Simulation summary

PET-OMAD-S (machine-learned potential) run on AuAgBa4O6 [No. 63], under 5 GPa pressure finished: volume = 16.9 Å³/atom; vs lab value: AuAgBa4O6 (Cmcm) at ambient pressure: volume 18.22 Å³/atom (diffraction)